{"compound": "chalcopyrite CuInS2", "space_group": "I-42d", "system": "(110) surface, 5.9 Å film", "method": "DFT (PBEsol)", "E_vac − E_VBM [eV]": 5.27, "expt.": "CuInS2 (I-42d): ionisation energy = 5.05 eV"}
{"compound": "HfPtS4", "space_group": "P2/m, #10", "system": "2D slab, thickness of 2 layers", "method": "rev-vdW-DF2", "E_vac − E_VBM [eV]": 6.19}
{"compound": "CdZnO2 (11-20) surface", "space_group": "P3m1, #156", "system": "10.1 Å thin film", "method": "PBEsol0", "E_vac − E_VBM [eV]": 7.06}
{"compound": "monoclinic InSe", "space_group": "C2/m", "system": "sheet, 2 layers", "method": "HSE06 hybrid DFT", "E_vac − E_VBM [eV]": 5.88}
{"compound": "C2Si", "space_group": "P3m1", "system": "(11-20) surface, 8.8 Å film", "method": "r2SCAN meta-GGA", "E_vac − E_VBM [eV]": 4.99}
{"compound": "Cd3Hg2S4Se (11-20) surface", "space_group": "R3m, #160", "system": "8.5 Å thin film", "method": "PBEsol+D3", "E_vac − E_VBM [eV]": 5.68}
{"compound": "MgCdS2 (11-20) surface", "space_group": "P3m1, #156", "system": "8.2 Å thin film", "method": "HSE06 hybrid DFT", "E_vac − E_VBM [eV]": 7.02}
{"compound": "gallium oxide (Ga2O3)", "system": "(100)-oriented film, approx. thickness 12 Å, Al instead of the outermost Ga", "method": "RPBE+D3", "E_vac − E_VBM [eV]": 6.61}
{"compound": "cassiterite (tin dioxide)", "system": "(100) face, 9.7 Å thin film", "method": "HSE06@PBE", "E_vac − E_VBM [eV]": 9.41, "expt.": "SnO2 (rutile, P42/mnm): ionisation energy = 8.5 eV"}
{"compound": "ilmenite cadmium metastannate (0001) surface", "space_group": "R-3, #148", "system": "4.9 Å thin film", "method": "DFT-LDA", "E_vac − E_VBM [eV]": 6.43}
{"compound": "hexagonal gallium telluride", "system": "2D slab, thickness 1 layer", "method": "PBE+D3", "E_vac − E_VBM [eV]": 5.32, "expt.": "GaTe (C2/m): ionisation energy = 4.95 eV"}
{"compound": "tetragonal LaVO4", "space_group": "I41/amd", "system": "(100) surface, 3.8 Å film", "method": "DFT (PBEsol)", "E_vac − E_VBM [eV]": 6.84}
{"compound": "PAsO4", "space_group": "Pnma", "system": "sheet, 3 layers", "method": "PBE+D3(BJ)", "E_vac − E_VBM [eV]": 8.69}
{"compound": "half-Heusler ScNiSb", "space_group": "F-43m", "system": "(110) surface, 10.7 Å film", "method": "r2SCAN meta-GGA", "E_vac − E_VBM [eV]": 3.89}
{"compound": "YIn2N3", "space_group": "Immm", "system": "(010) surface, 4.8 Å film", "method": "PBE+rVV10L", "E_vac − E_VBM [eV]": 4.08}
{"compound": "cadmium indium selenide (CdIn2Se4)", "space_group": "I-42m, #121", "system": "(101) face, 5.2 Å thin film", "method": "DFT (PBEsol)", "E_vac − E_VBM [eV]": 6.21}
{"compound": "bismuth oxyselenide (Bi2O2Se)", "space_group": "I4/mmm, #139", "system": "(101) face, 11.1 Å thin film", "method": "WC", "E_vac − E_VBM [eV]": 4.62, "expt.": "Bi2O2Se (I4/mmm): ionisation energy = 5.1 eV (n-type, valence band level)"}
{"compound": "LaSbTe (101) surface", "space_group": "P4/nmm, #129", "system": "7.9 Å thin film", "method": "DFT-LDA", "E_vac − E_VBM [eV]": 5.21}
{"compound": "InGaS3 (110) surface", "space_group": "C2/m, #12", "system": "11.0 Å thin film", "method": "r²SCAN+rVV10", "E_vac − E_VBM [eV]": 5.76}
{"compound": "MgZnO2 (10-10) surface", "space_group": "R-3m, #166", "system": "4.3 Å thin film", "method": "DFT (PBE)", "E_vac − E_VBM [eV]": 4.03}
{"compound": "Ga2SeS", "system": "2D slab", "method": "DFT-LDA", "E_vac − E_VBM [eV]": 6.21}
{"compound": "BiSbSe3", "space_group": "R3m, #160", "system": "2D slab, thickness 1 layer", "method": "DFT-LDA", "E_vac − E_VBM [eV]": 5.69}
{"compound": "vacancy-ordered double perovskite rubidium hexachlorotellurate (111) surface", "system": "12.2 Å thin film", "method": "r2SCAN meta-GGA", "E_vac − E_VBM [eV]": 6.41}
{"compound": "SnSi3 (11-20) surface", "space_group": "R3m, #160", "system": "4.0 Å slab, dangling bonds saturated with H", "method": "HSEsol", "E_vac − E_VBM [eV]": 5.51}